* Ti2ZnGa (P4/mmm), +1.2% biaxial strain in the (001) plane: PBEsol+DMFT largest long-lived d-shell local moment in the paramagnetic state 0.335 μ_B, largest instantaneous d-shell moment m$_{inst}$ 1.694 μ_B, ratio of the quasiparticle effective mass to the band mass 1.371
* tetragonal CaTiO3 (I4/mcm), +1.6% uniaxial strain along [100]: evGW@r2SCAN calculated band gap 4.9 eV; vs experiment: unstrained CaTiO3 (Pnma): band gap = 3.62 eV
* BaSrLi2Sb2 (P-3m1): PET-MAD-S 1.6 (machine-learned potential) lowest zone-center optical phonon frequency (negative if imaginary) 70.33 1/cm
* cubic HfO$_2$: r²SCAN calculated smallest direct gap 4.303 eV; vs experiment: HfO2 (monoclinic, P21/c): smallest direct gap = 5.61 eV (powder, 300 K, diffuse reflectance)
* tetragonal TaCo$_5$Zn$_4$ (P4/mmm): r²SCAN volume 12 Å3/atom
* tetragonal LaCoNb$_2$O$_7$Br (P4/mmm), (001) biaxial strain, ε = +1.5%: PET-OMat-S (machine-learned potential) volume 16 Å3/atom
* orthorhombic Mg$_8$SeTe$_7$ (Fmm2): PBEsol+D3 calculated band gap 2.3 eV
* trigonal Na$_2$SrMnP$_2$O$_8$ (P$\bar{3}$m1): HLE16 magnetic moment 0.4 μB per atom
* rhombohedral Ba$_2$PdS (R$\bar{3}$m): r²SCAN ΔH$_f$ -1.4 eV per atom
* C4H10Se (P1), +1% biaxial strain in the (010) plane: r²SCAN harmonic average of the effective mass of holes over crystal directions 4.040 m_e
* orthorhombic Pd$_3$S (Cmcm): HSE06 D(E) averaged from about 0.2 eV below to about 0.2 eV above E$_F$ 0.187 states/eV per atom
* NaBaTiBiO6 (F-43m, No. 216), (001)-plane biaxial strain: +1%: PBEsol (remark: doubtful: two programs disagree under PBEsol) calculated smallest direct gap 0.803 eV